Computed values

When BeHgZn2S4 in I-42m is calculated with r2SCAN, the static relative permittivity is 10.7.
When LaFeGe3 in I4mm (biaxially strained by -0.75% in the (001) plane) is calculated with PBEsol (remark: without LO-TO splitting), the top zone-centre optical mode is 316 cm⁻¹.
When Y2HfInN in P4/mmm is calculated with r2SCAN+rVV10, the density of states within about 0.2 eV of the Fermi energy is 0.684 states/eV per atom.
We ran HSE06 on Sc2CuAuC in P4/mmm (P = 4 GPa) and found that its volume per atom is 15.4 Å3/atom.
We ran optPBE-vdW on Fe6Pt4NiPd in I4/mmm and found that its ΔEf is -0.15 eV per atom.
When LaO2 in C2/m is calculated with r2SCAN, the mass per unit volume is 6.101 g/cm^3, the average nearest-neighbour interatomic distance is 2.099 Å, the cell parameter a is 6.811 Å, the lattice parameter b is 4.126 Å, the unit cell dimension c is 6.683 Å and the lattice parameter β (conventional cell) is 97.83 degrees.
When GaN (P63mc) is measured, the volume is 11.52 Å³/atom (diffraction). When wurtzite gallium nitride is calculated with HSE06, the volume per atom is 11.4 Å3/atom.
We ran r2SCAN+rVV10 on In2SnPb in I-4m2 (remark: doubtful) and found that its average Fermi velocity is 10.13 10⁵ m/s.